At the HSE06 hybrid DFT level, the neutral silicon vacancy (next to 4 Si) in ordered Ge0.375Si0.625 in P-4m2 (32-atom supercell) shows a calculated gap between filled and empty levels of 0.000 eV.
At the r2SCAN meta-GGA level, germanium-site lead in alpha-PbO2-type GeO2 (1 out of 8) shows a substitution energy of 3.57 eV.
In experiments on Cu2MgSe4Si (Pmn21), the volume is 21.98 Å³/atom (293 K, diffraction). At the PET-OMat-S (machine-learned potential) level, Cu2MgSe4Si in I-42m shows a volume of 22.5 Å³/atom.
At the r2SCAN meta-GGA level, ZnHgIn8Sb8Se2 in Cm (remark: doubtful: it includes the strain energy of another functional's geometry) shows an energy of mixing from HgIn4Sb4Se and ZnIn4Sb4Se in the R3m structure of -4.234 meV/atom.
At the DFT-LDA level, a sheet of CaHI in P4/nmm (3 layers) shows an electron affinity of 3.25 eV.
According to r2SCAN meta-GGA, a neutral oxygen interstitial in HfPt8 in I4/mmm (27-atom supercell) has a largest shift of a host atom of 0.256 Å.
At the SCAN+rVV10 level, AsBi3O4Se3 in Amm2 (remark: doubtful) shows a mean electron effective mass of 0.43 m_e.
According to CHGNet 0.3.0 (machine-learned potential), CoV in P63/mmc has a volume of 12.0 Å³/atom.
According to DFT (PBEsol), Al12CuNi in R-3 has a volume of 15.1 Å³/atom.
At the HISS level, the Bi2CuO4 (100) surface in I4/mmm (7.8 Å slab) shows a density of states within about 0.2 eV of the Fermi level of 0.246 states/eV per atom.
At the HSE06 hybrid DFT level, the ilmenite-type NiO3Ti (11-20) surface (10.0 Å slab) (remark: not the ground state) shows an electron affinity of 4.04 eV.
At the r2SCAN+D4 level, a sheet of AsCuF5 in C2/c (1-layer slab) (remark: not the ground state) shows a net magnetic moment of 0.14 μB/atom.
At the HSE06 hybrid DFT level, Co8Ni3 in C2/m (remark: doubtful: it includes the strain energy of another functional's geometry) shows a formation energy of -0.13 eV/atom.
According to MACE-MPA-0 (machine-learned potential), rhodium-site silver (next to 2 Rh and 6 Sn) in Rh3Sn4 in R-3m (1 out of 12) has a substitution energy of 0.99 eV.
At the PET-OMat-S (machine-learned potential) level, the neutral cadmium vacancy (site 3 of 3) in Cd3HgTe6Zn2 in P3m1 (vs. pure elements, 36 atoms/cell) shows a formation energy of 1.96 eV.
According to r2SCAN meta-GGA, the In2Se6Ti3 (010) surface in C2/m (10.6 Å slab) has a work function of 4.36 eV.
According to r2SCAN meta-GGA, the (100) surface of BaMgCu in P4/nmm (10.8 Å film) has a mean distance to the nearest neighbour of 2.880 Å, a distance between the film's outermost nuclei of 8.706 Å and a shortest distance between two atoms of 2.607 Å.
At the MACE-MPA-0 (machine-learned potential) level, Co2MnNi2Pt3 in Cm shows a volume of 13.2 Å³/atom.
According to HSE06 hybrid DFT, the vacancy-ordered double perovskite Br6PdRb2 (110) surface in Fm-3m (10.9 Å slab) has a surface energy of 0.09 J/m2.
When undoped La4O12Ti3 (R-3) is measured, the band gap is 3.95 eV (powder, diffuse reflectance onset). At the HISS level, lanthanum-site tin (6-fold site) in La4O12Ti3 in R-3 (1 out of 8) shows a calculated widest gap near the Fermi level of 2.601 eV, a calculated gap between filled and empty levels of 1.619 eV, a net spin moment of the cell of 1 μB and a largest spin moment on one atom of 0.265 μB.
According to HSE06 hybrid DFT, GeNb4Se8 in C2/m has a density of states within about 0.4 eV of the Fermi level of 0.391 states/eV per atom.
According to PET-OMat-S (machine-learned potential), the Ag2Al2Sr (110) surface in P4/nmm (8.8 Å slab) has a surface energy of 0.74 J/m2.
At the r2SCAN+rVV10 level, P substituting for O in ilmenite-type LiNbO3 in R-3 (1 in 24) shows a substitution energy of 6.93 eV.
At the SCAN level, Ga4SSeTe2 in Pm (remark: doubtful: it includes the strain energy of another functional's geometry) shows a formation energy of -0.50 eV/atom.